[HSE06 hybrid DFT] BaThO3 (I4/mcm): theoretical electronic band gap = 5.08 eV
[r2SCAN+rVV10] BaCdS2 (Pnma): net magnetic moment μ = 0.00 Bohr magnetons per atom
[r2SCAN meta-GGA] VNiP (P-62m): enthalpy of formation = -0.81 eV per atom
[r2SCAN meta-GGA] PdCuSn (P-62m): net magnetic moment μ = 0.00 Bohr magnetons per atom
[r2SCAN meta-GGA] PdPtBe2 (I4/mmm): density = 11.81 g/cm^3, E_coh per atom = 5.04 eV per atom, electronic density of states at the Fermi level N(EF) = 0.243 per eV per atom
[HSE06 hybrid DFT] Cs2PbCl4 (I4/mmm): V/N = 40.4 A^3/atom
[r2SCAN meta-GGA] CuMnCl4 (C2/c): theoretical electronic band gap = 0.55 eV
[r2SCAN+rVV10] Ag3VS4 (Pmn21): lower of the donor d fraction at the top of the valence band and the acceptor d fraction at the bottom of the conduction band = 27 %
[HSE06 hybrid DFT] La2MoO6 (I-42m): theoretical direct band gap = 5.14 eV [measured: band gap = 3.65 eV (powder, absorption edge from reflection spectrum)]
[GGA-PBE] Sm2Pt2Ag (P4/mbm): density = 11.58 g/cm^3, ΔE vs. competing phases = 23 meV per atom, electronic density of states at the Fermi level N(EF) = 0.59 per eV per atom
[r2SCAN meta-GGA] Th2B2C3 (Pnnm): net magnetic moment μ = 0.00 Bohr magnetons per atom
[r2SCAN+rVV10] LuMg2AlTe5 (P-3m1): enthalpy of formation = -1.00 eV per atom
[r2SCAN+rVV10] Cu2TaS4 (I-42m): density = 4.85 g/cm^3, ΔE vs. competing phases = 106 meV per atom, E_coh per atom = 4.76 eV per atom, electronic density of states at the Fermi level N(EF) = 0.49 per eV per atom
[optB86b-vdW] Ti2AgAl (P4/mmm): net magnetic moment μ = 0.00 Bohr magnetons per atom
[HSE06 hybrid DFT] CsTl4AlS4 (I-4): theoretical direct band gap = 2.68 eV
[r2SCAN meta-GGA] Re2C (P63/mmc): density = 18.48 g/cm^3, E_coh per atom = 7.65 eV per atom, electronic density of states at the Fermi level N(EF) = 0.239 per eV per atom
[r2SCAN+U] CoVO3 (Cmcm): theoretical electronic band gap = 2.22 eV
[r2SCAN meta-GGA] Hf2AgCd (P4/nmm): V/N = 20.4 A^3/atom
[r2SCAN+U] CoAsO4 (Pmn21): largest local moment = 2.98 Bohr magnetons, magnetisation μ0M = 0.00 T, energy of the lowest non-ferromagnetic order relative to the ferromagnetic state = -59 meV per magnetic atom
[HSE06 hybrid DFT] K2RhO2 (Immm): theoretical direct band gap = 2.08 eV, density = 4.26 g/cm^3
[r2SCAN meta-GGA] Li2CoS2 (I212121): largest local moment = 2.30 Bohr magnetons, magnetisation μ0M = 0.00 T, energy of the lowest non-ferromagnetic order relative to the ferromagnetic state = -79 meV per magnetic atom
[r2SCAN+U] MnO2 (C2/m): V/N = 13.4 A^3/atom [measured: MnO2 (P42/mnm): volume = 9.25 Å³/atom (diffraction)]
[r2SCAN meta-GGA] CaRhIn (Pnma): V/N = 21.8 A^3/atom
[r2SCAN+rVV10] ZnMnTe2 (P4/nmm): enthalpy of formation = -0.48 eV per atom
[r2SCAN meta-GGA] GdCuF6 (I4/m): net magnetic moment μ = 0.62 Bohr magnetons per atom
[HSE06 hybrid DFT] Li7Ag5Se6 (P1): theoretical direct band gap = 1.78 eV
[r2SCAN meta-GGA] Re2Al (I4/mmm): density = 15.57 g/cm^3, ΔE vs. competing phases = -67 meV per atom, E_coh per atom = 6.53 eV per atom, electronic density of states at the Fermi level N(EF) = 0.46 per eV per atom
[a cell of disordered spins (PBE+U)] Gd2Sc2OsCl4 (Cc), transition: Néel: energy of the spin-disordered state relative to the magnetically ordered state = 5 meV per spin, local magnetic moment ratio m_disordered/m_ordered = 100 %, change in pressure from ordered to disordered local moments = 0.0 GPa
[GGA-PBE] LuZrHgGa2 (P42/mnm): enthalpy of formation = -0.47 eV per atom
[r2SCAN+U] LiFeI4 (P-42c): density = 3.86 g/cm^3, ΔE vs. competing phases = 26 meV per atom
[r2SCAN+rVV10] BiAuTe2 (Pnma): shear modulus = 10 GPa, Young's modulus E = 27 GPa
[DD-RSH-CAM with spin-orbit coupling] CsZnSb (P63/mmc): theoretical electronic band gap = 1.02 eV